## Y<sub>4</sub>Au<sub>4</sub>SiGe<sub>3</sub> in Cm, #8, +1.2% biaxial strain parallel to (010)
r2SCAN meta-GGA results
maximum first-shell bond length around silicon: 2.524 Å
ε<sub>zz</sub> (z normal to the (010) plane): -0.969 %

## Hf4Fe4Cu2Rh2AlIn3 in Fmm2, +1% biaxial strain in the (001) plane, other dimensions held
HSE06 hybrid DFT results
remark: doubtful
net magnetic moment μ: 0.33 μB/atom

## Cu<sub>4</sub>Si in I4/m, #87, uniaxial [110] strain of -1%
DFT (PBEsol) results
electronic DOS in a window of about ±0.2 eV centered on the Fermi energy: 0.262 states/eV per atom
strain energy: 0.566 meV/atom
uniaxial normal stress (compression negative): -1.367 GPa

## RhPd<sub>3</sub> in C2/m, #12
HSE06 hybrid DFT results
remark: doubtful: it includes the strain energy of another functional's geometry
energy relative to the Pmmn phase: 78.69 meV/atom

## Zr<sub>2</sub>InB in R-3m, #166
r2SCAN+rVV10 results
atomic volume: 19.4 Å³ per atom

## Ba<sub>4</sub>Zr<sub>3</sub>O<sub>10</sub> in I4/mmm, #139, at a pressure of 4 GPa
r2SCAN meta-GGA results
remark: doubtful
orientationally averaged effective hole mass (harmonic average): 1.581 m_e

## CoPtNi<sub>3</sub>Al<sub>3</sub> in Amm2, #38, +1% biaxial strain parallel to (010)
DFT (PBEsol) results
electronic DOS in a window of about ±0.2 eV centered on the Fermi energy: 0.640 states/eV per atom
strain energy: 2.662 meV/atom
mean in-plane stress (negative in compression): 3.513 GPa

## MgCuP in P4/nmm, #129
DFT (PBEsol) results
bulk modulus B<sub>0</sub>: 100 GPa

## CsRb3Ir2Sb4 in Amm2
DFT (PBEsol) results
remark: doubtful: the gap is so narrow that the bands may be crossed or inverted
calculated min. direct gap: 0.277 eV

## MgP2O6 in P-31m
HSE06 hybrid DFT results
atomic volume: 8.6 Å³ per atom

## La<sub>4</sub>SnSe<sub>3</sub> in I4/mmm, #139, uniaxial [110] strain of -2.25%
DFT (PBEsol) results
atomic volume: 28.8 Å³ per atom

## Nb<sub>3</sub>Mo<sub>5</sub> in Imm2, #44
optB88-vdW results
calculated electronic band gap: 0.00 eV

## PbF4 in I-43m, at 2 GPa
r2SCAN+D3(BJ) results
remark: doubtful
atomic volume: 13.1 Å³ per atom
experiment: PbF4 (I4/mmm) at ambient pressure: volume = 14.48 Å³/atom (diffraction)

## V<sub>2</sub>MoO<sub>8</sub> in Cmm2, #35, +1.5% uniaxial deformation along [100], cell otherwise fixed
GLLB-SC results
orientationally averaged effective hole mass (harmonic average): 2.165 m_e

## silver sulfide in Cmcm, #63
DFT (PBEsol) results
calculated min. direct gap: 0.972 eV
experiment: Ag2S (P21/c): band gap = 1.1 eV (approximate value)

## Ti<sub>3</sub>NbRu<sub>2</sub> in P4/mmm, #123
HSE06 hybrid DFT results
bulk modulus B<sub>0</sub>: 196 GPa

## BiSbS<sub>4</sub> in P-1, #2
HSE06+D3 results
remark: doubtful: the cells may differ in a second way, such as a distortion that only some of them made, so their differences needn't come from the stated change
E − E(Cm ordering): 5.367 meV/atom

## scheelite-type scandium vanadate in I4<sub>1</sub>/a, #88, uniaxial [110] strain of -2.4%
r2SCAN meta-GGA results
calculated electronic band gap: 2.55 eV
experiment: unstrained ScVO4 (I41/amd): optical gap = 3.49 eV (77 K, lowest band of the luminescence excitation spectrum)

## Ta<sub>6</sub>PdAu in P4/mmm, #123
EAM (force field) results
minimum optical phonon frequency ω<sub>min</sub> at the Γ point (imaginary modes negative): 27.23 cm⁻¹

## Y<sub>2</sub>H<sub>2</sub>FBr<sub>3</sub> in P3m1, #156
HSE06+BSE results
binding energy E<sub>b</sub> of the lowest-energy direct exciton: 0.580 eV
first bright exciton energy E<sub>X</sub>: 4.199 eV
index of refraction at 589 nm (excitons included): 2.156

## TaRhAu in I4mm, #107, -3.6% biaxial strain parallel to (001)
r2SCAN meta-GGA results
lattice parameter along the a axis: 3.245 Å
lattice parameter c: 9.026 Å
crystallographic density D<sub>x</sub>: 16.80 g/cm^3
average nearest-neighbour interatomic distance: 2.677 Å
minimum first-shell distance around Ta: 2.611 Å
maximum first-shell bond length around tantalum: 3.267 Å

## CoNi<sub>2</sub>Se<sub>4</sub> in C2/m, #12, +0.5% biaxial strain parallel to (010)
r2SCAN meta-GGA results
atomic volume: 16.4 Å³ per atom

## Sb<sub>2</sub>Se<sub>2</sub>Te in R-3m, #166, uniaxial [0001] strain of -2%
r2SCAN+D4 results
calculated electronic band gap: 0.42 eV

## C<sub>12</sub>H<sub>12</sub>N<sub>2</sub>S<sub>2</sub> in P-1, #2
HSE06+BSE results
binding energy E<sub>b</sub> of the lowest-energy direct exciton: 1.876 eV
first bright exciton energy E<sub>X</sub>: 2.427 eV